How well do first-principles methods describe olivine Fe2SiS4?

Band gap. Calculations give 0.44 eV with r²SCAN and 2.26 eV with HSE. Measurements give 1.54 eV (direct).

Volume. Calculations give 18.2 Å³/atom with r²SCAN. In the lab it is 18.54 Å³/atom (diffraction).